First-principles data

W2B (space group I4/mcm), at 6 GPa by r2SCAN -> lattice constant a 5.528 Å, c 4.735 Å, theoretical density 17.37 g/cm³, average nearest-neighbor distance 2.369 Å, shortest W–X distance (X in the first shell) 2.369 Å, maximum distance from W to its first-shell neighbors 3.022 Å; vs measured: W2B (tetragonal, I4/mcm) at ambient pressure: a = 5.6, c = 4.7 Å; W2B (γ, tetragonal, I4/mcm) at ambient pressure: density = 17.14 g/cm³
IrSb (space group P63/mmc) by r2SCAN -> lattice constant a 4.028 Å, c 5.559 Å, theoretical density 13.35 g/cm³, average nearest-neighbor distance 2.709 Å, min. NN distance for Ir 2.709 Å; vs measured: a = 3.978, c = 5.521 Å (NiAs type, 298 K)
ScTaC2 (space group Pmmn), -3% uniaxial strain along [100] by r2SCAN -> lattice constant a 3.107 Å, lattice parameter b 4.547 Å, c 6.527 Å, theoretical density 9.001 g/cm³, average nearest-neighbor distance 2.208 Å, shortest Sc–X distance (X in the first shell) 2.277 Å
La3Ta2N5O2 (space group I4/mmm) by r2SCAN -> lattice constant a 4.072 Å, c 20.65 Å, theoretical density 8.539 g/cm³, average nearest-neighbor distance 2.181 Å
C26H16 (space group P-1), at 0.5 GPa by r²SCAN+D3(BJ) -> lattice constant a 6.461 Å, lattice parameter b 7.007 Å, c 15.92 Å, theoretical density 1.531 g/cm³, average nearest-neighbor distance 1.158 Å, shortest C–X distance (X in the first shell) 1.082 Å; vs measured: C26H16 (P-1): a = 6.292, b = 7.673, c = 16.424 Å (single crystal, 123 K, single-crystal X-ray diffraction, on the paper's own axes)
Ba4Sr3MgGe4 (space group Pm), +2.25% biaxial strain in the (001) plane by HSE06 -> lattice constant a 8.708 Å, lattice parameter b 5.241 Å, c 9.331 Å, theoretical density 4.396 g/cm³, average nearest-neighbor distance 3.217 Å, shortest Ge–X distance (X in the first shell) 2.936 Å
Sc4CoCu3 (space group P4/mmm), -1.2% biaxial strain in the (001) plane by PBEsol -> lattice constant a 3.124 Å, c 13.07 Å, theoretical density 5.593 g/cm³, average nearest-neighbor distance 2.732 Å, shortest Co–X distance (X in the first shell) 2.681 Å, maximum distance from Co to its first-shell neighbors 2.681 Å
Fe2Pt2Ni3 (space group Cmmm), +1% uniaxial strain along [100] by PBEsol -> lattice constant a 3.881 Å, lattice parameter b 17.13 Å, c 2.586 Å, theoretical density 13.10 g/cm³, average nearest-neighbor distance 2.427 Å, shortest Pt–X distance (X in the first shell) 2.519 Å
HfTaGe (space group P4/nmm) by r2SCAN -> lattice constant a 3.828 Å, c 7.446 Å, theoretical density 13.15 g/cm³, average nearest-neighbor distance 2.742 Å
PdNi3Au3In3 (space group P3m1), -1.6% biaxial strain in the (0001) plane by r2SCAN -> lattice constant a 4.255 Å, c 10.81 Å, theoretical density 11.93 g/cm³, average nearest-neighbor distance 2.581 Å, shortest Pd–X distance (X in the first shell) 2.579 Å, maximum distance from Pd to its first-shell neighbors 2.929 Å
Nb4ZnC2As (space group P-6m2) by r2SCAN -> lattice constant a 3.251 Å, c 12.63 Å, theoretical density 7.697 g/cm³, average nearest-neighbor distance 2.334 Å, shortest Nb–X distance (X in the first shell) 2.179 Å, maximum distance from Nb to its first-shell neighbors 2.238 Å
NaBa3Ta2O9 (space group P-3m1) by r2SCAN -> lattice constant a 5.881 Å, c 7.313 Å, theoretical density 7.133 g/cm³, average nearest-neighbor distance 2.174 Å, shortest Na–X distance (X in the first shell) 2.271 Å, maximum distance from Na to its first-shell neighbors 2.271 Å
TaCrW2C3 (space group R3m), at 3 GPa by r2SCAN -> lattice constant a 3.033 Å, c 28.61 Å, theoretical density 13.91 g/cm³, average nearest-neighbor distance 2.085 Å, shortest C–X distance (X in the first shell) 1.924 Å, maximum distance from C to its first-shell neighbors 2.269 Å
C14H16Cl2N2O6 (space group P-1), at 2 GPa by r²SCAN+D3(BJ) -> lattice constant a 4.823 Å, lattice parameter b 6.725 Å, c 11.45 Å, theoretical density 1.864 g/cm³, average nearest-neighbor distance 1.161 Å, shortest N–X distance (X in the first shell) 1.018 Å; vs measured: C14H16Cl2N2O6 (P-1): a = 4.966, b = 7.477, c = 11.845 Å (single crystal, 180 K, single-crystal X-ray diffraction, on the paper's own axes)
Mg2GeSn3O6 (space group Cm) by HSE06 -> lattice constant a 15.85 Å, lattice parameter b 5.326 Å, c 5.256 Å, theoretical density 4.563 g/cm³, average nearest-neighbor distance 2.064 Å, interaxial angle β in the conventional cell 109.9 degrees
CdSnSTe (space group P4/mmm), at 2 GPa by r2SCAN -> lattice constant a 4.235 Å, c 5.708 Å, theoretical density 6.339 g/cm³, average nearest-neighbor distance 2.854 Å, average of the 6 shortest interatomic distances from the Cd site 2.948 Å